DFT results

According to Stillinger-Weber (force field), wurtzite ZnS (under biaxial strain of -2.4% in the (0001) plane) has a volume of 19.4 A^3/atom. In the lab, unstrained ZnS (P63mc) shows a volume of 19.81 Å³/atom (diffraction).